Simulation summary

## triclinic CrSi3 (P-1)
DFT (r2SCAN) results
volume per atom: 12.8 Å³ per atom

## Sc3MoN5 (P63/mmc)
DFT (r2SCAN) results
volume per atom: 11.7 Å³ per atom

## orthorhombic Cr3BC (Cmcm)
DFT (r2SCAN) results
volume per atom: 9.3 Å³ per atom

## monoclinic RuLu2O5 (C2/c)
DFT (r2SCAN) results
volume per atom: 12.3 Å³ per atom

## orthorhombic Al5Mo3Ti2 (Pmmm)
DFT (r2SCAN) results
volume per atom: 15.3 Å³ per atom

## monoclinic V5Mg7O12 (Cm)
r²SCAN+U results
volume per atom: 9.6 Å³ per atom

## orthorhombic Co2La2S5 (Pbam)
r²SCAN+rVV10 results
volume per atom: 21.0 Å³ per atom

## elpasolite cesium silver antimony chloride
HSEsol results
volume per atom: 29.7 Å³ per atom
measured: volume = 30.32 Å³/atom (213 K, diffraction)